DFT results

formula & space group & system & theory & remark & result & measured \\
\hline
tetragonal Mo1 Nb3 Ru2 & P4/mmm & - & RPA@r2SCAN & - & E$_f$ -0.24 eV/atom & - \\
rhombohedral Ge5 S1 Se3 Te1 & R3m & under 2 GPa & HSE06 & - & calculated smallest valence-to-conduction band gap at the same k-point 0.356 eV & - \\
hexagonal Pb3 S2 Se1 & P6$_3$/mmc & - & LDA & - & calculated band gap 1.16 eV & - \\
tetragonal Ag1 Ge2 Nb1 & P4/nmm & - & PBEsol & - & cell volume per atom 16.4 Å³ per atom & - \\
hexagonal Al3 Fe2 Rh1 Zr3 & P$\bar{6}$2m & - & r2SCAN & - & density of states N(E) averaged over approximately E$_F$ ± 0.2 eV 0.721 states/eV per atom; Voigt–Reuss–Hill shear modulus 58.01 GPa; isotropic Young's modulus in the Voigt–Reuss–Hill (VRH) scheme 154.5 GPa; C$_{11}$ 224.9 GPa; C$_{12}$ 104.2 GPa; C$_{13}$ 135.1 GPa & - \\
hexagonal Lu3 O1 & P6$_3$/mcm & with the lattice vectors of Sc$_3$O & SevenNet-0 (machine-learned potential) & - & C$_{44}$ 14.27 GPa; isotropic Poisson ratio (VRH) 0.414; polycrystalline longitudinal sound velocity 4.076 km/s; shear sound speed (polycrystalline) 1.560 km/s; Debye temperature (elastic) 202.3 K & - \\
Ba2NiAs2 & I4/mmm & - & mTASK & - & highest spin moment of any atom 1.232 μB & - \\
Bi2RuTiO6 & C2/m & at 16 GPa & r2SCAN & - & longest O bond length in the first coordination shell 1.967 angstrom; ΔV/V$_0$ -9.100 % & - \\
monoclinic Cd2 Hg1 Pb1 Se4 & C2 & - & r2SCAN & - & cell volume per atom 31.6 Å³ per atom & - \\
tetragonal As1 O8 Sc2 V1 & I$\bar{4}$ & - & TASK & - & effective mass of electrons 3.61 m₀ & - \\
Mg3Hg2SeTe4 & R3m & - & MACE-MPA-0+D3(BJ) (machine-learned potential) & - & cell volume per atom 32.7 Å³ per atom & - \\
W3Mo2Ru3 & Pm & - & r2SCAN & - & cell volume per atom 15.1 Å³ per atom & - \\
orthorhombic As4 Ru1 & C222$_1$ & - & HSE12s+SOC & - & calculated smallest valence-to-conduction band gap at the same k-point 1.349 eV; hole effective mass m$_h$* harmonically averaged over directions 0.507 m₀ & - \\
Co8Mn3FeGa4 & Pm-3m & - & PBEsol & - & cell volume per atom 11.2 Å³ per atom & - \\
SrAg2Al3 & P6/mmm & - & TPSS & - & density of states N(E) averaged over approximately E$_F$ ± 0.2 eV 0.271 states/eV per atom & - \\
orthorhombic Fe1 Zn5 & Cmmm & - & PET-OMat-S (machine-learned potential) & - & bulk modulus B 96 GPa & - \\
hexagonal B1 F15 O3 Te3 & P6$_3$/m & (0001)-plane biaxial strain: -3% & PET-OMAD-S+D3(BJ) (machine-learned potential) & - & cell volume per atom 14.5 Å³ per atom & unstrained B1 F15 O3 Te3 (P63/m): volume = 15.40 Å³/atom (diffraction) \\
Mg3Ni2PdGa3 & P-6 & +1% uniaxial strain along [11-20] & r2SCAN & - & density of states N(E) averaged over approximately E$_F$ ± 0.2 eV 0.433 states/eV per atom; applied uniaxial stress (σ > 0 for tension) 1.252 GPa & - \\
monoclinic Pb3 S4 Sn1 & C2/m & ordered C2/m structure with 46% unlike-atom pairs & AM05 & doubtful: it includes the strain energy of another functional's geometry & E$_f$ -0.53 eV/atom & - \\
rhombohedral C2 Cu3 Ni3 & R32 & - & PET-OMat-S (machine-learned potential) & - & cell volume per atom 10.4 Å³ per atom & - \\
monoclinic tellurium(IV) oxide & C2 & - & r2SCAN+D3(BJ) & - & cell volume per atom 15.1 Å³ per atom & TeO2 (P41212): volume = 14.70 Å³/atom (diffraction) \\
rhombohedral Ca1 Ge1 In2 O6 & R3 & ordered R3 structure with 60% unlike-atom pairs & r2SCAN & - & E$_{rel}$ (reference: R$\bar{3}$ ordering, 40% unlike pairs) 35.47 meV atom⁻¹ & - \\
In3Ga5As8 & R3m & R3m order with 12% unlike pairs & PET-OMAD-S (machine-learned potential) & - & E$_{rel}$ (reference: R3m ordering, 38% unlike pairs) -0.212 meV atom⁻¹ & - \\
cubic Bi2 Hg1 Sn1 & Fm$\bar{3}$m & under 3 GPa & rev-vdW-DF2 & doubtful & density of states N(E) averaged over approximately E$_F$ ± 0.2 eV 0.635 states/eV per atom; average v$_F$ 8.595 10⁵ m/s & - \\
Sn2MgO3 & Pmn21 & -1% biaxial strain in the (001) plane & r2SCAN & - & hole effective mass m$_h$* harmonically averaged over directions 0.516 m₀; median optical transition energy E$_{med}$ 4.246 eV; ΔE vs. the undeformed cell 0.921 meV atom⁻¹; mean in-plane normal stress in the tension-positive convention -0.671 GPa & - \\
orthorhombic iodine azide & Cmc2$_1$ & under 4 GPa & PET-OMat-S+D3(BJ) (machine-learned potential) & - & cell volume per atom 16.4 Å³ per atom & - \\
rhombohedral Bi1 Cs1 Na2 & R$\bar{3}$m & - & PET-OMat-S (machine-learned potential) & - & C$_{44}$ 3.59 GPa; isotropic Poisson ratio (VRH) 0.207; polycrystalline longitudinal sound velocity 2.143 km/s; shear sound speed (polycrystalline) 1.303 km/s; Debye temperature (elastic) 122.3 K & - \\
orthorhombic Co1 Hf1 Si1 & Pnma & (001)-plane biaxial strain: +2.4% & vdW-DF-cx & - & density of states N(E) averaged over approximately E$_F$ ± 0.4 eV 0.688 states/eV per atom & - \\
orthorhombic Cd1 Hg1 Mg1 Te4 Zn1 & Pmm2 & -2% strain applied along the [010] axis & HSE12s & - & calculated smallest valence-to-conduction band gap at the same k-point 1.461 eV & - \\
monoclinic Ge3 O8 Sn1 & C2/m & +1% strain applied along the [100] axis & PBEsol & - & effective mass of electrons 0.21 m₀ & - \\
orthorhombic Ge1 Ir4 Si1 & Pmn2$_1$ & - & PET-OMat-S (machine-learned potential) & without LO-TO splitting & highest-frequency Γ mode without LO–TO splitting 336 cm⁻¹ & - \\
monoclinic C$_8$H$_2$Cl$_4$O$_4$ & C2/m & - & r2SCAN+rVV10 & - & calculated band gap 3.78 eV & - \\